First-principles data

Compound	Symmetry	Case	Functional	Remark	Result	measured
Hf2ZnAl	Pmmm	-	HSE	-	calculated Eg 0.0 eV	-
monoclinic BaSrSc2F10	C2, No. 5	-	DFT-LDA	-	calculated minimum direct band gap 6.335 eV	-
tetragonal GaAl4As2Sb3	I-4m2, No. 119	-	PET-OMat-S+D3(BJ) (machine-learned potential)	-	volume 27 Å3/atom	-
tetragonal YPt2Ge2	P4/nmm, No. 129	-	r²SCAN	-	volume 18 Å3/atom	-
rhombohedral Ca2Rh3Zn	R-3m, No. 166	uniaxial strain ∥ [0001]: +2%	GGA-PBEsol	-	volume 17 Å3/atom	-
monoclinic Sr3Ca3Pb10	C2, No. 5	-	PET-OMat-S (machine-learned potential)	without LO-TO splitting	highest-frequency Γ mode without LO–TO splitting 136 cm-1	-
rhombohedral YFeO3	R-3c, No. 167	-	GGA-PBEsol	doubtful	volume 10 Å3/atom	YFeO3 (Pnma): volume = 11.19 Å³/atom (diffraction)
rhombohedral Zr3S2SeTe3	R3, No. 146	-	HSE06+D3(BJ)	doubtful	calculated minimum direct band gap 0.924 eV	-
hexagonal MnCo3	P63/mmc, No. 194	(0001) in-plane biaxial strain of -1%	GGA-PBEsol	-	lattice parameter along the a axis 4.815 Å; c-axis length 3.919 Å; density 9.780 g cm⁻³; mean nearest-neighbour (NN) spacing 2.398 Å; distance from manganese to the closest atom in its first coordination shell 2.399 Å; longest Mn–neighbour distance in the first coordination sphere 2.408 Å	-
rhombohedral HgZn3S3Te	R3m, No. 160	-	r2SCANh	-	calculated Eg 0.0 eV	-
rhombohedral Hf4Co2Cu	R-3m, No. 166	-	r²SCAN	-	density 12.32 g cm⁻³; lattice parameter along the a axis 4.431 Å; average distance from the Hf site to its first coordination shell 2.915 Å	-
cubic Sc3FeIn	Pm-3m, No. 221	-	PET-OMat-S (machine-learned potential)	-	bulk modulus K 64 GPa	-
stannite-type Cu2HgSnSe4	-	+2% (001) biaxial strain, out-of-plane dimension fixed	GGA-PBEsol	-	calculated Eg 0.0 eV	unstrained Cu2HgSnSe4 (stannite, I-42m): band gap = 0.17 eV (300 K, direct)
C6H12S2	P-1	-	GW (G₀W₀@r2SCAN)	-	calculated Eg 4.9 eV	-
cubic Rb2LiAlH6	Fm-3m, No. 225	-	GGA-PBEsol	-	bulk modulus K 31 GPa	-
tetragonal Ta6WMo	I4/mmm, No. 139	-	GGA-PBEsol	-	N(E) within ~0.2 eV of EF 1.070 states/eV per atom; Hill shear modulus 57.38 GPa; Young's modulus (Voigt–Reuss–Hill average) 158.8 GPa; second-order elastic constant C11 313.8 GPa; second-order elastic constant C12 201.6 GPa; second-order elastic constant C13 175.2 GPa	-